DFT results

We ran r2SCAN on rutile TiO2 in P42/mnm and found that its calculated minimum direct band gap is 2.236 eV. Experimentally, it has a smallest direct gap of 3.2 eV (rutile). When monoclinic Ti₂PtPdSi₄ in Pm, monoclinic (uniaxial [010] strain of -1%) is calculated with r2SCAN, the longest Ti bond length in the first coordination shell is 2.898 Å and the average strain perpendicular to the loading direction is 0.457 %. We ran PBEsol on an atomically thin sheet of ZrMoSe₄ and found that its average distance from each atom to its closest neighbor is 2.578 Å, its vertical distance between the top and bottom atoms is 3.376 Å, its cell length a is 3.479 Å, its lattice parameter b is 6.000 Å and its mean Mo-site bond distance (CN = 6) is 2.565 Å. When Ba3HfZr2O9 in Cmmm is calculated with PBEsol, the volume is 15 Å³ per atom. We ran PBEsol on tetragonal Ba₂CaTi₃O₉ in P4/mmm, tetragonal (using the Ba₂SrTi₃O₉ cell parameters) and found that its calculated minimum direct band gap is 2.022 eV. We ran PBEsol on tetragonal Pb₂Mg₃As₂O₂ in I4/mmm, tetragonal and found that its calculated electronic band gap is 0.0 eV. We ran PET-OMAD-S (machine-learned potential) on monoclinic TaVO₅ in Pm, monoclinic and found that its volume is 12 Å³ per atom. As measured, TaVO5 (Pnma) has a volume of 16.19 Å³/atom (diffraction). When orthorhombic Pb₂SnS₃ in Immm, orthorhombic is calculated with r2SCAN, the lowest zone-center optical phonon frequency (negative if imaginary) is -109.6 1/cm. When B2 HfCo (using the HfRu cell parameters) is calculated with PBEsol, the magnetic moment is 0.4 μB/atom. When trigonal PbHgSeTe in P3m1, trigonal is calculated with PBE (remark: without LO-TO splitting), the top zone-centre optical mode is 139 1/cm. When an atomically thin sheet of ordered ZrS₁.₅Se₀.₅ (+1.6% in-plane biaxial strain) is calculated with HSE06, the calculated electronic band gap is 1.8 eV. When orthorhombic GaVS₄ in Cmmm, orthorhombic is calculated with PBEsol, the calculated density is 3.764 g cm⁻³, the average distance from each atom to its closest neighbor is 2.318 Å, the cell length a is 7.840 Å, the lattice parameter b is 8.286 Å, the unit cell dimension c is 3.381 Å and the mean S-site bond distance (CN = 3) is 2.361 Å. We ran LDA on tetragonal ordered Hf₀.₅Ti₀.₅O₂ in I4̄m2, tetragonal (P = 5 GPa) (remark: doubtful) and found that its lowest zone-center optical phonon frequency (negative if imaginary) is 65.80 1/cm. When trigonal MnBr₂ in P3̄m1, trigonal is calculated with LDA (remark: not the ground state), the Voigt–Reuss–Hill shear modulus is 13.54 GPa, the isotropic Young's modulus in the Voigt–Reuss–Hill (VRH) scheme is 34.73 GPa, the c11 is 67.25 GPa, the c12 is 21.67 GPa, the c13 is 12.73 GPa and the c33 is 30.86 GPa. We ran PBEsol on Ni2InSb in Pmn21 (-3% uniaxial strain along [010]) and found that its volume is 16 Å³ per atom. When monoclinic SnSi₂O₆ in C2, monoclinic ((001) plane strained biaxially by +1.6%) is calculated with PBE0@PBE, the calculated minimum direct band gap is 6.191 eV. When Ga2AlPAs2 in C2 (+1.5% biaxial strain in the (001) plane) is calculated with PBE+D3(BJ), the calculated minimum direct band gap is 1.155 eV. When La2AlGaSe6 in P4/mmm is calculated with LDA (remark: doubtful: it includes the strain energy of another functional's geometry), the ΔH_f is -1.0 eV atom⁻¹. We ran LDA on monoclinic GeSi₂N₄ in P2₁/m, monoclinic and found that its calculated electronic band gap is 3.4 eV. We ran PBE on tetragonal Pb₂AlNbO₆ in P4/mmm, tetragonal ((001) plane strained biaxially by +1%) (remark: doubtful) and found that its ε_∞ (isotropic average) is 7.055. We ran PBEsol on monoclinic InCrBr₃ in P2₁/c, monoclinic (remark: doubtful: the gap is so narrow that the bands may be inverted) and found that its hole effective mass (harmonic mean over directions) is 1.257 m0. We ran PBE on cubic ordered K₀.₅Rb₀.₅MnF₃ in Fm3̄m, cubic and found that its ΔH_f is -2.6 eV atom⁻¹. We ran TPSS on tetragonal Ni₂RuCuAl₂ in P4̄m2, tetragonal and found that its average DOS within approximately ±0.2 eV of the Fermi level is 0.821 states/eV per atom. We ran PBEsol on tetragonal FePt₂Ni₃ in P4/mmm, tetragonal ((001) plane strained biaxially by +1%) and found that its out-of-plane strain ε_⊥ for the (001) orientation is -1.399 %.